First-principles data

O4PtSe (I-4) / DFT (r2SCAN) / cell volume per atom 13.5 Å^3/atom
CdSnTeO6 (P312) / DFT (r2SCAN) / cell volume per atom 12.9 Å^3/atom
Cl4CsRb2Tl (I4/mmm) / r2SCAN+D3(BJ)-ATM (remark: doubtful: the cell and its end members may not have kept one structure) / energy of mixing ΔE_mix (reference states: Rb3TlCl4 and Cs3TlCl4, both in space group I4/mmm) 5.590 meV/atom
barium titanium trisulfide (Cmmm) / TASK / reciprocal of the direction-averaged inverse hole effective mass 0.644 mₑ
BaBi2Te4 (R-3m) / rVV10 / cell volume per atom 38.3 Å^3/atom
AlBNP (Pmm2), under uniaxial strain of -1.2% in the [001] direction / hybrid DFT (HSE06) / calculated band gap 0.00 eV
scheelite zirconium orthogermanate, under biaxial strain of +0.8% in the (100) plane / DFT (r2SCAN) / strain energy 1.561 meV/atom / avg. in-plane stress (+ = tension) 2.946 GPa
V2MoCr (F-43m), +3% biaxial strain in the (001) plane / HSE12s / cell volume per atom 13.4 Å^3/atom
Al2Pt3Sr (P6/mmm), constrained to the LaPt3Al2 lattice / DFT (PBEsol) / ⟨d_NN⟩ 2.665 Å / mean Sr-site bond distance (CN = 18) 3.360 Å
BaCoLaO4 (I4mm) / hybrid DFT (HSE06) (remark: doubtful: it relaxed to a cell whose proportions differ from the given one's by over 8%) / E_f -2.47 eV atom⁻¹
CuNi (Pm-3m) / EAM (force field) / cell volume per atom 12.1 Å^3/atom
Ga2Al3P3As2 (R3m) / optB88-vdW (remark: doubtful: it includes the strain energy of another functional's geometry) / E_f -0.56 eV atom⁻¹
Mo5Nb (P4/mmm) / BLYP / mean density of states in a window of roughly ±0.2 eV centred on E_F 0.633 states/eV per atom
AsGaIn3P3 (Pm), under biaxial strain of -1.5% in the (001) plane / TM / calculated band gap 0.71 eV
Cd2Pb2S3Te (Pm) / DFT (r2SCAN) / electron effective mass m* 0.30 mₑ
Al3GaN3P (Amm2) / DFT (PBEsol) / E_f -0.82 eV atom⁻¹
As2SSe2 (R-3m), under biaxial strain of +3% in the (0001) plane / B1WC / calculated E_g (direct) 0.724 eV
Ba2Y2Zn3Ag5 (P1) / DFT (PBEsol) / bulk elastic modulus 47 GPa
Mo5Ru3 (Cmmm) / WC / calculated band gap 0.00 eV
AlGaS4Sr (P4/nbm) / BLYP / cell volume per atom 26.0 Å^3/atom
Li3HF2 (Immm) / DFT (PBEsol) / Debye temperature (elastic) 796.0 K
AlAs2In5Sb4 (P3m1), under biaxial strain of +1% in the (0001) plane / B3PW91 / calculated E_g (direct) 0.429 eV
Au6CuPdSc4 (I4mm) / vdW-DF3-opt2 / E_f -0.81 eV atom⁻¹
zincblende mercury(II) sulfide, sheared by +1.2% between the [110] and [001] axes / DFT (PBEsol) (remark: without LO-TO splitting) / highest phonon wavenumber at q = 0 (without LO–TO splitting) 172 cm-1; vs experiment: HgS (F-43m): highest zone-centre phonon = 177 cm⁻¹ (film, optical spectra)
AuPS2 (Pm) / vdW-DF2 / cell volume per atom 25.2 Å^3/atom
KHg2InSe4 (I222) / vdW-DF3-opt2 / cell volume per atom 30.4 Å^3/atom
Rh5Co (P4/mmm), at 6 GPa / DFT (LDA) / total magnetic moment per atom 0.00 μ_B/atom
Ge2SiSn (R3m), at 2 GPa / PBEsol+SOC / mean density of states in a window of roughly ±0.2 eV centred on E_F 0.056 states/eV per atom
CaCu2ScSi2 (P-3m1), constrained to the CaScCu2Ga2 lattice / vdW-DF3-opt2 / calculated band gap 0.00 eV
AgCoGaSSe2 (P1) / DFT (r2SCAN) (remark: not the ground state) / highest spin magnetic moment among all atomic sites 2.409 μB
Pt4Pd4MgCd (C2/m) / DFT (PBEsol) (remark: doubtful: it relaxed to a cell whose proportions differ from the given one's by over 8%) / aggregate shear-wave velocity V_S 2.137 km s⁻¹ / Debye temperature (elastic) 288.8 K
HfZr2SiC4 (P3m1), -1.5% biaxial strain in the (11-20) plane / DFT (r2SCAN) (remark: doubtful) / static dielectric constant ε_0 19.0